Computed values

Q: What does HSE06+D3 give for triclinic C6H12P2O8 in P-1?
A: The calculated smallest direct gap is 3.485 eV.

Q: What does HSE06 give for tetragonal Pb2Zn2SeTe3 in P-4m2?
A: The calculated smallest direct gap is 1.419 eV and the median energy of the optical transitions is 4.202 eV.

Task: estimate the r²SCAN result for tetragonal SrCuSeF in P4/nmm (-1.5% (001) biaxial strain).
Answer: median energy of the optical transitions 6.182 eV, energy relative to the unstrained cell 3.009 meV/atom and mean in-plane stress, positive in tension -1.684 GPa

Q: What does HSE06 give for monoclinic LaAlTiO5 in C2/c (-1.5% (001) biaxial strain)?
A: The lattice constant a is 6.743 Å, the lattice constant b is 8.807 Å, the lattice constant c is 7.134 Å, the density is 4.981 g/cm³, the mean distance to the nearest neighbour is 1.871 Å and the shortest distance from La to its first shell of neighbours is 2.290 Å.

Q: What does LDA give for AgC2N3 in Pnma?
A: The calculated smallest direct gap is 3.541 eV.

Task: estimate the r2SCAN+SOC result for monoclinic WSnTe4 in Cm (remark: doubtful: it includes the strain energy of another functional's geometry).
Answer: formation energy 0.15 eV per atom

Task: estimate the MACE-MPA-0 (machine-learned potential) result for orthorhombic MoIr2Co in Amm2.
Answer: formation energy -0.22 eV per atom

Task: estimate the PBEsol result for tetragonal Sr5Se4Te in I4/m.
Answer: shear modulus (Hill average) 27.23 GPa, Young's modulus (Hill average) 67.39 GPa, elastic constant C11 92.63 GPa, elastic constant C12 22.69 GPa and elastic constant C13 13.55 GPa

Task: estimate the MACE-MPA-0 (machine-learned potential) result for RuWO5 in C2/c.
Answer: lowest optical phonon at the zone centre (negative if imaginary) -176.4 cm⁻¹

Task: estimate the r²SCAN result for trigonal AuCu3Sn4 in P-3m1 (uniaxially strained by -1% along [11-20]).
Answer: lattice constant a 4.208 Å, lattice constant c 10.31 Å, density 9.132 g/cm³, mean distance to the nearest neighbour 2.619 Å, shortest distance from Sn to its first shell of neighbours 2.698 Å and longest distance from Sn to its first shell of neighbours 2.834 Å

Q: What does TM give for tetragonal MgCd6ZnS8 in P-42m (at 4 GPa)?
A: The mean electron effective mass is 0.17 electron masses.

Task: estimate the PBEsol result for MnNb4 in C2/m.
Answer: calculated band gap 0.00 eV

Q: What does PBEsol give for tetragonal Fe5Pt4Ni in P4/mmm (uniaxially strained by -1.5% along [001])?
A: The density of states within about 0.2 eV of the Fermi level is 0.724 states/eV per atom, the spin polarisation near the Fermi level is -42.38 %, the largest spin moment on one atom is 2.870 μB and the uniaxial stress, positive in tension is -3.474 GPa.

Q: What does HSE06 give for AuInGeSe2S2 in C2 (+1.6% uniaxial strain along [100], other dimensions held)?
A: The calculated smallest direct gap is 1.754 eV, the energy relative to the unstrained cell is 1.461 meV/atom and the uniaxial stress, positive in tension is 1.268 GPa.

Q: What does MACE-MPA-0 (machine-learned potential) give for Sr4ZnSi3 in Pmm2?
A: The lowest optical phonon at the zone centre (negative if imaginary) is 49.33 cm⁻¹.

Q: What does PET-OMat-S (machine-learned potential) give for orthorhombic B3AlSb3As in Pmm2?
A: The elastic Debye temperature is 398.1 K.

Q: What does PBEsol give for monoclinic Cu2MgSnS3Se in Cc (fixed Cu2CdSnS3Se cell)?
A: The calculated band gap is 0.00 eV.

Q: What does AM05 give for L1₁-ordered PtCu (ε = -1.5% along [11-20], all other strain components zero)?
A: The density of states within about 0.2 eV of the Fermi level is 0.429 states/eV per atom and the mean Fermi velocity is 7.358 10⁵ m/s.

Task: estimate the PBEsol result for Ba2AlNbO6 in Fm-3m (+2% biaxial strain in the (111) plane, other dimensions held) (remark: doubtful: the result may have an error that comes from the set-up or the analysis).
Answer: hole mass (harmonic mean over directions) 1.272 m_e

Task: estimate the GAM result for Cu2ZnSnS4 in Pmn21 (at 12 GPa).
Answer: volume 18.3 Å³ per atom
When Cu2ZnSnS4 (I-4) at ambient pressure is measured, the volume is 20.02 Å³/atom (293 K, diffraction).

Q: What does LDA give for trigonal SbSe2 in P-3m1?
A: The density of states within about 0.2 eV of the Fermi level is 0.566 states/eV per atom and the mean Fermi velocity is 4.624 10⁵ m/s.

Task: estimate the HSE06 result for Pd2AlSn in P21/c.
Answer: formation energy -0.80 eV per atom

Task: estimate the RS-DDH result for AuInS2 in Pna21.
Answer: calculated smallest direct gap 2.804 eV and median energy of the optical transitions 5.948 eV

Q: What does rVV10 give for monoclinic C5H5ClIAs in P21/m (remark: without LO-TO splitting)?
A: The highest zone-center phonon frequency is 3101 cm⁻¹.

Q: What does r²SCAN give for gadolinium gallium garnet (Gd3Ga5O12)?
A: The volume is 11.8 Å³ per atom.
As measured, it has a volume of 11.87 Å³/atom (diffraction).

Q: What does r²SCAN give for CuO in R3m (+1.6% biaxial strain in the (0001) plane)?
A: The volume is 11.3 Å³ per atom.
Experiment gives unstrained CuO (C2/c) a volume of 9.85 Å³/atom (diffraction).

Task: estimate the rev-vdW-DF2 result for trigonal Ge3S2Te4 in P3m1 (fixed Hf3S2Te4 cell).
Answer: density of states within about 0.2 eV of the Fermi level 0.750 states/eV per atom

Task: estimate the r²SCAN result for tetragonal Co8Ge in I4/mmm (remark: doubtful: it includes the strain energy of another functional's geometry).
Answer: formation energy 0.01 eV per atom

Q: What does PBEsol give for tetragonal LaPtIn4Ga2 in P4/mmm (-3% (001) biaxial strain)?
A: The density of states within about 0.2 eV of the Fermi level is 0.257 states/eV per atom, the energy relative to the unstrained cell is 15.67 meV/atom and the mean in-plane stress, positive in tension is -3.575 GPa.

Task: estimate the M05-2X result for monoclinic C4H5N2O3P in P21/c (at 4 GPa).
Answer: calculated band gap 6.76 eV

Q: What does rVV10 give for rhombohedral Fe6Co in R-3m?
A: The volume is 11.6 Å³ per atom.

Q: What does HSE06+BSE give for C10H16N2Se2 in P-1 (at 1 GPa)?
A: The binding energy of the lowest direct exciton is 1.082 eV and the energy of the lowest bright exciton is 2.755 eV.